r2SCAN run on rhombohedral bismuth iron oxide finished: a-axis length = 5.574 Å, unit cell dimension c = 13.83 Å [lab value: a = 5.581, c = 13.876 Å (rhombohedral perovskite, powder, calcined at 800 C, multiphase sample, XRD Rietveld)]
r2SCAN run on tetragonal CaRuFeSi2 (space group I-4m2), Co atom occupying a Fe lattice site (Co_Fe), substituted fraction x = 1/5 finished: a-axis length = 3.972 Å, unit cell dimension c = 10.27 Å, average distance from the dopant site to its 4 nearest neighbors = 2.276 Å, volumetric strain based on volume per atom = 0.846 %
r2SCAN run on rhombohedral Sr4HgSn2 (space group R-3m), Al atom occupying a Sn lattice site (Al_Sn), substituted fraction x = 1/8 finished: a-axis length = 5.677 Å, unit cell dimension c = 27.80 Å, average distance from the dopant site to its 8 nearest neighbors = 3.493 Å, volumetric strain based on volume per atom = -0.169 %
r²SCAN+D3(BJ) run on trigonal TiSnSe4 (space group P-3m1), Ta atom occupying a Ti lattice site (Ta_Ti), substituted fraction x = 1/6 finished: a-axis length = 3.691 Å, unit cell dimension c = 24.62 Å, average distance from the dopant site to its 6 nearest neighbors = 2.602 Å, volumetric strain based on volume per atom = 0.048 %
HSE06 run on orthorhombic cadmium metastannate finished: a-axis length = 5.585 Å, length of lattice vector b = 7.902 Å, unit cell dimension c = 5.469 Å, mass per unit volume = 7.681 g cm⁻³, mean NN distance = 2.097 Å, minimum nearest-neighbour distance = 2.051 Å [lab value: a = 7.8 Å (perovskite, monoclinic pseudocubic cell, 8 formula units, on the paper's own axes), density = 7.615 g/cm³ (perovskite type, X-ray cell volume)]
r2SCAN run on trigonal HgZn2S2Se (space group P3m1), Al atom occupying a Hg lattice site (Al_Hg), substituted fraction x = 1/4 finished: a-axis length = 3.975 Å, unit cell dimension c = 9.842 Å, average distance from the dopant site to its 4 nearest neighbors = 2.278 Å, volumetric strain based on volume per atom = -0.946 %
r2SCAN run on tetragonal Ti5Te4 (space group I4/m) finished: a-axis length = 10.19 Å, unit cell dimension c = 3.759 Å, mass per unit volume = 6.378 g cm⁻³, mean NN distance = 2.794 Å, minimum nearest-neighbour distance = 2.781 Å [lab value: a = 10.164, c = 3.772 Å (diffraction)]
r2SCAN run on tetragonal NbRu3 (space group I4/mmm) finished: a-axis length = 3.859 Å, unit cell dimension c = 7.820 Å, mass per unit volume = 11.30 g cm⁻³, mean NN distance = 2.729 Å, minimum nearest-neighbour distance = 2.729 Å
r2SCAN run on beta1-Cu3Al (space group Fm-3m) finished: a-axis length = 5.781 Å [lab value: a = 5.84 Å (β1, unstable phase, about 300 C)]
r2SCAN run on tetragonal MnFe3N4 (space group I-42m), Co atom occupying a Mn lattice site (Co_Mn), substituted fraction x = 1/4 finished: a-axis length = 4.205 Å, unit cell dimension c = 8.396 Å, average distance from the dopant site to its 4 nearest neighbors = 1.852 Å, volumetric strain based on volume per atom = -0.102 %
r2SCAN run on monoclinic Zn3AsBr2I (space group Pm) finished: a-axis length = 6.702 Å, length of lattice vector b = 4.158 Å, unit cell dimension c = 7.341 Å
PBEsol run on chalcopyrite zinc tin diphosphide finished: a-axis length = 5.628 Å, unit cell dimension c = 11.26 Å [lab value: a = 5.65, c = 11.3 Å]
r2SCAN run on tetragonal Ni2AuGa (space group P4/mmm), Pb atom occupying a Ga lattice site (Pb_Ga), substituted fraction x = 1/8 finished: a-axis length = 3.852 Å, unit cell dimension c = 3.567 Å, average distance from the dopant site to its 12 nearest neighbors = 2.757 Å, volumetric strain based on volume per atom = 2.413 %
r2SCAN run on MgPb2Se3 (space group P-3m1) finished: a-axis length = 4.184 Å, unit cell dimension c = 20.94 Å
r2SCAN run on hexagonal Pd2Ge, Ag atom occupying a Pd lattice site (Ag_Pd) (11-fold site), Ag doping level: 5.56% finished: a-axis length = 6.687 Å, unit cell dimension c = 3.515 Å, average distance from the dopant site to its 11 nearest neighbors = 2.854 Å, volumetric strain based on volume per atom = 0.790 %
r2SCAN run on orthorhombic CuAuIn (space group Imma) (remark: doubtful: the k-mesh, or the interpolation on it, may be too coarse) finished: a-axis length = 5.630 Å, length of lattice vector b = 6.745 Å